We ran r²SCAN+rVV10+SOC on orthorhombic tungsten trioxide (space group Pbcn, #60) (-3% biaxial strain in the (001) plane) and found that its volume is 12.7 A^3/atom. Experiment gives unstrained WO3 (P21/c) a volume of 13.24 Å³/atom (diffraction).

When MoAl5 (space group R-3c) is calculated with EAM (force field) (remark: doubtful: it relaxed to a cell whose proportions differ from the given one's by over 8%), the volume is 17.0 A^3/atom. When it is measured, the volume is 15.47 Å³/atom (diffraction).

When trigonal Ag2AuSn (space group P3m1, #156) is calculated with PET-OMat-S (machine-learned potential), the volume is 20.1 A^3/atom.

We ran PET-OMat-S (machine-learned potential) on GaAlBSb3 (space group Cc) (P1 order with 71% unlike pairs) and found that its volume is 25.7 A^3/atom.

We ran DFT-PBEsol on CsSrH3 (space group Pm-3m) (+2% uniaxial strain along [001]) and found that its volume is 22.5 A^3/atom.

When Sr2Au10AlGa (space group P-4m2) (-2% uniaxial strain along [001]) is calculated with DFT (r2SCAN), the volume is 19.6 A^3/atom.

We ran r²SCAN+D4 on monoclinic SeTe (space group C2/m, #12) and found that its volume is 30.4 A^3/atom.

When orthorhombic C8O4S2 (space group Pnnm, #58) is calculated with rVV10, the volume is 14.0 A^3/atom. In the lab, C8O4S2 (Pca21) shows a volume of 14.67 Å³/atom (diffraction).

We ran DFT (r2SCAN) on monoclinic As5Bi3Te6 (space group Pm, #6) (+1% biaxial strain in the (001) plane) and found that its volume is 30.6 A^3/atom.

When CuIn2Bi (space group R3m) is calculated with DFT (r2SCAN), the volume is 24.7 A^3/atom.

We ran SevenNet-l3i5 (machine-learned potential) on rhombohedral Ag3S3TeV (space group R3m, #160) and found that its volume is 28.6 A^3/atom.

When hexagonal AsMnTi (space group P-62m, #189) (spins parallel) is calculated with AM05, the volume is 13.3 A^3/atom.